compound & space group & system & theory & remark & result & observed \\
\hline
RhCuAl3 & I4mm & - & rev-vdW-DF2 & - & density of states within about 0.2 eV of the Fermi level 0.331 states/eV per atom & - \\
Y2AgAl7 & P-4m2, No. 115 & - & hybrid DFT (HSE06) & - & theoretical band gap 0.00 eV & - \\
L10 NiPt & P4/mmm & - & vdW-DF-C09 & - & density of states within about 0.4 eV of the Fermi level 1.535 states/eV per atom; spin polarisation near the Fermi level -36.16 %; largest spin moment on one atom 0.718 μB & Ni0.5Pt0.5 (alloy, Fm-3m): ordered moment = 0.28 μB (for Ni, magnetic diffuse neutron scattering) \\
K2AuAs & Cmcm & - & hybrid DFT (HSE06) & - & bulk modulus 21 GPa & - \\
titanium disulfide (TiS2) & C2/m, No. 12 & - & DFT (r2SCAN) & without LO-TO splitting & highest zone-center phonon frequency 416 cm⁻¹ & - \\
NbCdGa2 & P4/mmm, No. 123 & at the lattice parameters of HfCdGa2 & MS2 & - & density of states within about 0.2 eV of the Fermi level 0.587 states/eV per atom; mean Fermi velocity 4.625 10⁵ m/s & - \\
Mo3N2 & R-3m, No. 166 & - & DFT (PBEsol) & - & lowest optical phonon at the zone centre (negative if imaginary) 119.0 cm⁻¹ & - \\
GaAl2BN4 & I-4, No. 82 & - & PET-MAD-S 1.6 (machine-learned potential) & - & formation energy -1.15 eV per atom & - \\
RuCu3 & Pm-3m, No. 221 & - & DFT (r2SCAN) & - & resistivity at 300 K 22.3 μΩ cm & - \\
Ti4RuIrSi4 & C2/m, No. 12 & - & LAK & - & density of states within about 0.4 eV of the Fermi level 0.665 states/eV per atom & - \\
TiSn3S6Te2 & P3m1, No. 156 & -3% strain applied along the [11-20] axis & rVV10 & - & lowest optical phonon at the zone centre (negative if imaginary) 14.80 cm⁻¹ & - \\
Ga2AsSb & P3m1, No. 156 & +1.2% strain applied along the [11-20] axis & DFT (r2SCAN) & - & mean transverse strain -0.293 % & - \\
ScAlN2 & I41/amd, No. 141 & (110) biaxial strain, ε = -4.5% & DFT (r2SCAN) & - & theoretical smallest direct gap 0.945 eV & - \\
ZrCoGe2Si2 & R3m, No. 160 & at the lattice parameters of TiCoGe2Si2 & hybrid DFT (HSE06) & - & density of states within about 0.2 eV of the Fermi level 0.200 states/eV per atom & - \\
HfCuGaAl & Pmmm, No. 47 & - & N12 & - & density of states within about 0.2 eV of the Fermi level 0.323 states/eV per atom; mean Fermi velocity 6.514 10⁵ m/s; shear modulus (Hill average) 82.55 GPa; Young's modulus (Hill average) 197.4 GPa; Drude plasma energy (mean over directions) 5.179 eV; resistivity times mean free path, ρλ (mean over directions) 13.83 10⁻¹⁶ Ω m² & - \\
Pd5In & P-6m2 & on the lattice of Ag5In & DFT (r2SCAN) & - & density of states within about 0.2 eV of the Fermi level 1.614 states/eV per atom; Drude plasma energy (mean over directions) 4.164 eV; Drude plasma energy (in the basal plane) 4.476 eV; Drude plasma energy (along c) 3.458 eV; resistivity times mean free path, ρλ (mean over directions) 10.27 10⁻¹⁶ Ω m²; resistivity times mean free path, ρλ (in the basal plane) 8.493 10⁻¹⁶ Ω m² & - \\
RuNi7 & Fm-3m, No. 225 & - & hybrid DFT (HSE06) & - & theoretical band gap 0.00 eV & - \\
Ag2InAlTe2Se2 & P1, No. 1 & - & r2SCAN50 & - & theoretical band gap 3.95 eV & - \\
MnAl2S2Se2 & P1 & - & hybrid DFT (HSE06) & - & formation energy -1.13 eV per atom & - \\
BaPb2S3 & Immm & - & optPBE-vdW & - & theoretical smallest direct gap 1.761 eV & - \\
MgNb2O5 & Cmcm, No. 63 & - & DFT (r2SCAN) & - & density 4.268 g/cm³; mean distance to the nearest neighbour 1.907 Å; lattice constant a 3.923 Å; lattice constant b 10.15 Å; lattice constant c 11.34 Å; mean distance from the Nb site to its first shell of neighbours 1.754 Å & - \\
Ga5AlPBi5 & P3m1, No. 156 & - & DFT (PBEsol) & - & shear modulus (Hill average) 20.54 GPa; Young's modulus (Hill average) 53.50 GPa; elastic constant C11 71.65 GPa; elastic constant C12 34.67 GPa; elastic constant C13 25.12 GPa; elastic constant C33 93.23 GPa & - \\
Ga3AlAs2Sb2 & Pmm2 & +0.8% biaxial strain in the (100) plane & DFT (PBEsol) & - & lowest optical phonon at the zone centre (negative if imaginary) 49.49 cm⁻¹ & - \\
Ti2CSi MAX phase & - & - & PBEsol+DMFT & - & largest lasting moment of a d shell in the paramagnet 0.086 μB; largest instantaneous moment of a d shell 1.562 μB; mass enhancement of the quasiparticles 1.097 & - \\